DFT results

DFT-PBE run on cristobalite-like boron phosphate finished: a = 4.428 Å, unit cell dimension c = 6.705 Å; vs experimental value: a = 4.34, c = 6.65 Å (tetragonal, grown by chemical transport)
r2SCAN-L run on CsSbSe2 (space group P21/c) finished: volume = 36.7 Å³/atom; vs experimental value: volume = 35.65 Å³/atom (diffraction)
B3LYP run on copper(II) metaarsenite (space group P4₂/mbc) finished: computed smallest direct gap = 3.52 eV
r2SCAN+D3 run on K2Hg(CN)4 (space group Fd-3m) finished: compression modulus = 18 GPa
BEEF-vdW run on gamma-tin(IV) nitride finished: volume = 13.7 Å³/atom
G0W0@r2SCAN run on Tl₂TeBr₆ (space group P4/mnc), on the r2SCAN+rVV10 structure finished: computed smallest direct gap = 3.50 eV; vs experimental value: optical gap = 2.06 eV (optical)
B3LYP run on tetragonal cesium superoxide (remark: in its own antiferromagnetic order) finished: net magnetic moment μ = 0.00 Bohr magnetons per atom
B3LYP run on magnesium sulphide (space group F4̄3m) finished: a = 5.701 Å; vs experimental value: a = 5.62 Å (zincblende)
revPBE+D3 run on rubidium calcium fluoride (space group Pm3̄m) finished: formation enthalpy = -3.48 eV per atom
revPBE+D3 run on hexagonal germanium oxide finished: volume = 13.6 Å³/atom; vs experimental value: volume = 13.53 Å³/atom (diffraction)
BLYP run on lithiophilite (LMP) finished: volume = 11.3 Å³/atom; vs experimental value: volume = 10.81 Å³/atom (diffraction)
DFT-HSE06 run on samarium scandate (space group Pnma) finished: compression modulus = 177 GPa